DFT results

* rhombohedral BaAuCuZn (No. 160): DFT-PBEsol min. optical phonon freq. at Γ (imag. as negative) 54.71 cm^-1, phonon-induced electrical resistivity parallel to the basal plane at room temperature 16.69 μΩ cm, c-axis ρ_e-ph at room temperature 46.85 μΩ cm, electron-phonon coupling constant λ 0.467, electron mean free path (EMFP) at room temperature 6.670 nm
* open-framework Si (Si24) (No. 63), under uniaxial strain of -1.6% in the [010] direction: hybrid DFT (HSE06) min. optical phonon freq. at Γ (imag. as negative) 60.06 cm^-1
* orthorhombic TiGeSi2O8 (No. 71), -1.6% equibiaxial strain in (001): DFT-PBEsol min. optical phonon freq. at Γ (imag. as negative) 104.3 cm^-1, average high-frequency dielectric constant 4.743, direction-averaged n(0) 2.178
* tetragonal GeSi3 (No. 115): Tersoff (force field) volume per atom 20.6 Å^3/atom
* NH4Cl (P-43m): DFT-PBEsol max. Γ phonon freq. (computed cell) 3076 cm^-1
* δ-Ni2Al3: EAM (force field) volume per atom 15.7 Å^3/atom
* ZnO, -2.4% equibiaxial strain in (10-10): rigid-ion Morse (force field) (remark: without LO-TO splitting) ω_max(Γ) 670 cm^-1; vs experiment: unstrained ZnO (P63mc): highest zone-centre phonon = 551.7 cm⁻¹ (single crystal, 10 K, inelastic neutron scattering)
* orthorhombic Ga2Al4N3As3 (No. 25): DFT (r2SCAN) (remark: without LO-TO splitting) ω_max(Γ) 612 cm^-1
* cubic TaFeIrZn (No. 216): PBEsol+SOC computed bandgap energy 0.00 eV
* trigonal SrMg2AsSb (No. 156): hybrid DFT (HSE06) (remark: doubtful: it includes the strain energy of another functional's geometry) E_f -0.98 eV/atom
* monoclinic MgCu2Sn2 (No. 12): DFT (r2SCAN) electronic density of states near the Fermi level (within about 0.2 eV) 0.282 states/eV per atom
* monoclinic YClBr2 (No. 12), +1.5% equibiaxial strain in (001): r2SCAN+D3(BJ) volume per atom 34.6 Å^3/atom
* monoclinic SrAgIn (No. 12): DFT-PBEsol B_0 46 GPa
* monoclinic K4H2ClBr (No. 10), under 2 GPa pressure: DFT-PBEsol (remark: without LO-TO splitting) ω_max(Γ) 691 cm^-1
* rhombohedral KNaSnPbBr6 (No. 146): hybrid DFT (HSE06) (remark: doubtful: it includes the strain energy of another functional's geometry) enthalpy of mixing ΔH_mix from the R3 end members KNaPb2Br6 and KNaSn2Br6 4.399 meV/atom
* cubic NaBaScWO6 (No. 216): DFT-PBEsol B_0 161 GPa